DFT results

PBE predicts that the (11-20) surface of CoFe [P-6m2] (6.2 Å film) has a largest spin moment on one atom of 2.891 μB.
PW91 predicts that NiZrF6 [Fm-3m] has a largest spin moment on one atom of 1.751 μB.
PBE+D3(BJ) gives a neutral Zn antisite on the Se site (Zn_Se) (site 2 of 5) in trigonal Cd5ZnSSe5 [P3m1] (periodic cell with 36 atoms) a largest spin moment on one atom of 0.000 μB.
In experiments on MnS (α, Fm-3m), the ordered moment is 5 μB (for Mn, 4.2 K). optB88-vdW gives rhombohedral manganese monosulfide (MnS) [R-3m] a largest spin moment on one atom of 4.271 μB.
Experimentally, Li2CoCl4 (Cmmm) has an ordered moment of 2.19 μB (for Co, in a crystal that orders only below 7 K, at 3.5 K, by neutron diffraction, on a powder). PBE predicts that orthorhombic Li2CoCl4 [Cmmm] has a largest spin moment on one atom of 2.463 μB.
PBE predicts that the (1 0 0) face of tetragonal CeFeSi [P4/nmm] (film 4.0 angstroms in thickness) has a largest spin moment on one atom of 0.003 μB.
Measurements on KFeS2 (C2/c) find an ordered moment of 2.43 μB (powder, for Fe, neutron diffraction). LDA predicts that monoclinic potassium iron disulfide (KFeS2) [C2/c] has a largest spin moment on one atom of 2.493 μB.
r2SCAN gives Bi at the Se position (Bi_Se) (site 2 of 2) in trigonal Cd5HgSe2Te4 [P3m1] (on 1 of 6 sublattice sites) a largest spin moment on one atom of 0.341 μB.
r2SCAN predicts that a neutral O vacancy (V_O) (site 1 of 6) in orthorhombic Ba2SrTi3O9 [Pmm2] (periodic cell with 30 atoms) has a largest spin moment on one atom of 0.208 μB.
WC predicts that a sheet of Cr2Si2TeS5 (remark: not the ground state) has a largest spin moment on one atom of 2.765 μB.
PBEsol gives Fe at the Al position (Fe_Al) in aluminium nitride (AlN) (1-in-18 doping, with -0.5% equibiaxial strain parallel to (0001)) a largest spin moment on one atom of 3.706 μB.
In the lab, CoAl2O4 (Fd-3m) shows an ordered moment of 1.9 μB (spinel, for Co, collinear, along [001]). r2SCAN gives cubic cobalt aluminum oxide (CoAl2O4) [Fd-3m] a largest spin moment on one atom of 2.623 μB.
LDA gives N at the O position (N_O) (site 3 of 3) in orthorhombic tantalum(V) oxide (Ta2O5) [Cmmm] (N doping level: 5%) (remark: doubtful) a largest spin moment on one atom of 0.235 μB.
WC gives tetragonal Sr2TiMnO6 [P4/mmm] (remark: not the ground state) a largest spin moment on one atom of 2.544 μB.
PBE+D2 predicts that a 2D slab of CdCl2-type nickel dichloride (2 layers thick) has a largest spin moment on one atom of 1.470 μB.
r2SCAN gives a neutral H vacancy (V_H) in alpha-NaH2N (periodic cell with 32 atoms) (remark: doubtful) a largest spin moment on one atom of 0.600 μB.